Computed values

Within PET-OMAD-S (machine-learned potential), AlB2N3 (Cm, No. 8) is found to have a volume per atom of 8.6 A^3/atom. Within DFT (PBE), AgNi (R-3m, No. 166) (remark: doubtful) is found to have a D(E) averaged from about 0.2 eV below to about 0.2 eV above E_F of 0.997 states/eV per atom. Within DFT (PBE), PtAl2 (platinum dialuminide) (Fm-3m, No. 225) (constrained to the PtIn2 lattice) is found to have a D(E) averaged from about 0.2 eV below to about 0.2 eV above E_F of 0.468 states/eV per atom, an average Fermi velocity of 9.096 10⁵ m/s, a G_Hill of 26.57 GPa, a Young's modulus E in the Hill approximation of 60.89 GPa, an elastic stiffness constant C11 of 57.95 GPa and an elastic stiffness constant C12 of 14.01 GPa. Within DFT (PBE), K2MoCl3Br3 (R3m) is found to have a D(E) averaged from about 0.2 eV below to about 0.2 eV above E_F of 0.621 states/eV per atom, a spin polarization around the Fermi energy of 100 % and a maximum atom-resolved spin moment of 1.631 Bohr magnetons. Within LAK, AlGaYN3 (Cm, No. 8) is found to have a calculated E_g of 3.07 eV. GeBiInSe4 (I-4m2, No. 119) was studied in DFT (PBEsol), where its calculated E_g equals 0.00 eV. Within PET-OMat-S (machine-learned potential), La2FeMnO6 (Fm-3m) is found to have a G_Hill of 53.63 GPa, a Young's modulus E in the Hill approximation of 138.9 GPa, an elastic stiffness constant C11 of 147.7 GPa, an elastic stiffness constant C12 of 95.65 GPa and an elastic stiffness constant C44 of 86.71 GPa. Ge2SSe (P21/m) (+0.75% uniaxial strain along [010]) was studied in GLLB-SC, where its electron effective mass equals 0.27 m₀. PdCo2Fe3 (P4/mmm, No. 123) was studied in optB88-vdW, where its magnetic moment equals 1.96 Bohr magnetons per atom. HfZn3 (I4/mmm) was studied in r2SCAN meta-GGA, where its D(E) averaged from about 0.2 eV below to about 0.2 eV above E_F equals 0.298 states/eV per atom. Within PET-OMat-S (machine-learned potential), PtMnFe6 (P4/mmm, No. 123) is found to have a volume per atom of 12.0 A^3/atom. Within PET-OMat-S (machine-learned potential), ScB2N3 (C2/m) is found to have a formation energy of -0.99 eV per atom. Within r2SCAN meta-GGA, Cd2HgF6 (P-3m1) (+3% biaxial strain in the (0001) plane, other dimensions held) is found to have an electron effective mass of 0.42 m₀. Within DFT (PBE), TiZrBa2O6 (P4/mmm, No. 123) ([110] axis strained by +2.4%, remaining dimensions unchanged) is found to have a mean NN distance of 2.212 angstrom, a minimum first-shell distance around O of 1.958 angstrom and a d_max from O to its first coordination shell of 2.154 angstrom. Within DFT (PBE), In2ScYN4 (Cm, No. 8) is found to have an electron effective mass of 0.15 m₀. NaClF2 (R-3m, No. 166) was studied in PBEsol+D3(BJ), where its volume per atom equals 14.8 A^3/atom. Within DFT-LDA, PtHfSi (F-43m, No. 216) is found to have an electron effective mass of 1.04 m₀. Al2Ga2InSb5 (R3m, No. 160) (biaxially strained by +1% in the (0001) plane) was studied in DFT (PBE), where its out-of-plane strain normal to (0001) equals -0.488 %. Within DFT (PBE), Mg2CdPAs (P3m1) (+2.4% biaxial strain in the (0001) plane, other dimensions held) is found to have a calculated lowest direct bandgap of 0.377 eV. Sc4In3N7 (C2/m) was studied in DFT (PBEsol) (remark: doubtful), where its directionally averaged hole effective mass (harmonic mean) equals 0.682 m₀. Zn4S3Se (P3m1, No. 156) was studied in PET-OMAD-S (machine-learned potential), where its volume per atom equals 20.0 A^3/atom. Within r2SCAN meta-GGA, Ti3ZrO8 (Immm, No. 71) is found to have a unit-cell parameter a of 6.084 angstrom, a length of lattice vector b of 6.568 angstrom, a c-axis length of 6.636 angstrom, a mass per unit volume of 4.544 g cm⁻³, a mean NN distance of 1.966 angstrom and a minimum first-shell distance around Zr of 2.072 angstrom. Within PW91, CrNaSe2 (R-3m, No. 166) (biaxially strained by +2% in the (0001) plane) is found to have a magnetic moment of 0.75 Bohr magnetons per atom. As measured, unstrained CrNaSe2 (R-3m) has a saturation moment per atom of 0.75 μB (single crystal, in a saturating field, 2 K, SQUID magnetometry). Within DFT (PBEsol), VHfN2 (P-6m2, No. 187) (constrained to the HfTiN2 lattice) is found to have a mean NN distance of 2.164 angstrom and a ⟨d⟩ from the V site to its 6 NNs of 2.140 angstrom.